crystal & space group & system & method & remark & highest-frequency Γ mode without LO–TO splitting [cm-1] & expt. \\
\hline
YAu2Si2 & I4/mmm & on the lattice of YFe2Si2 & vdW-DF3-opt2 & without LO-TO splitting & 718 & - \\
tetragonal W₂MoSi (tungsten molybdenum silicide) & P4₂/mmc & - & DFT (PBEsol) & without LO-TO splitting & 339 & - \\
Ga2Al2B3P7 & Imm2 & - & DFT (PBEsol) & without LO-TO splitting & 681 & - \\
orthorhombic O₂Te & Aea2 & - & r2SCAN+D3(BJ) & without LO-TO splitting & 642 & O2Te (P41212): highest zone-centre phonon 786 cm⁻¹ (at 85 K, by Raman scattering, on a single crystal) \\
tetragonal Ta₃S₂ (tantalum sulfide) & I4/mmm & - & vdW-DF2 & without LO-TO splitting & 276 & - \\
monoclinic AsB₄N₂P & Pm & pressure: 4.5 GPa & GFN1-xTB (tight binding) & without LO-TO splitting & 993 & - \\
monoclinic CsKAuP (cesium potassium gold phosphide) & P2₁/m & - & r2SCAN meta-GGA & without LO-TO splitting & 306 & - \\
La2Rh & Fm-3m & - & optB88-vdW & without LO-TO splitting & 108 & - \\
KHBr2 & R-3m & - & HSE06 hybrid DFT & without LO-TO splitting & 706 & - \\
cubic Ga₃AlN₄ (gallium aluminum nitride) & P4̄3m & biaxially strained by +0.8% in the (001) plane & DFT (PBEsol) & without LO-TO splitting & 688 & - \\
Ga4Se3S5 & P1 & +2.4% biaxial strain in the (001) plane & r2SCAN meta-GGA & without LO-TO splitting & 401 & - \\
triclinic Br₂ClSb & P1 & - & PET-MAD-S 1.6+D3(BJ) (machine-learned potential) & without LO-TO splitting & 311 & - \\
hexagonal ZnS (zinc sulfide) & P6₃mc & under uniaxial strain of +1% in the [11̄00] direction, other dimensions fixed & DFT (PBEsol) & without LO-TO splitting & 335 & unstrained ZnS (F-43m): highest zone-centre phonon 276.9 cm⁻¹ (inelastic neutron scattering at room temperature) \\
tetragonal PbSe₂ (lead selenide) & I4/mcm & - & GFN1-xTB (tight binding) & without LO-TO splitting & 301 & - \\
monoclinic Y₂PtGa₃ intermetallic & Cm & - & PET-OMAD-S (machine-learned potential) & without LO-TO splitting & 218 & - \\
trigonal CaBe₅As₄ (calcium beryllium arsenide) & P3̄m1 & - & DFT (PBEsol) & without LO-TO splitting & 509 & - \\
tetragonal BCIn₂Ni₄Rh₂ & I4/mmm & - & DFT (PBEsol) & without LO-TO splitting & 762 & - \\
rhombohedral Sn₇Si₉ (tin silicide) & R3m & - & PET-OMAD-S (machine-learned potential) & without LO-TO splitting & 455 & - \\
cubic Zr₄GaN₃ (zirconium gallium nitride) & Pm3̄m & - & DFT (PBEsol) & without LO-TO splitting & 425 & - \\
monoclinic Ca₂HfSnO₆ (calcium hafnium tin oxide) & C2/m & - & r2SCAN meta-GGA & without LO-TO splitting & 789 & - \\
In4AsPBi2 & I-4 & -0.75% biaxial strain in the (001) plane & DFT (PBEsol) & without LO-TO splitting & 296 & - \\
trigonal NbP₂Sb₂Ti₃ & P3m1 & under uniaxial strain of +3% in the [0001] direction, other dimensions fixed & PET-OMat-S (machine-learned potential) & without LO-TO splitting & 392 & - \\
tetragonal Al₄As₄BSb & I4̄m2 & +4.5% [100]/[001] shear strain & HSE06 hybrid DFT & without LO-TO splitting & 579 & - \\
YZrF6 & Fm-3m & - & HSE06 hybrid DFT & without LO-TO splitting & 550 & - \\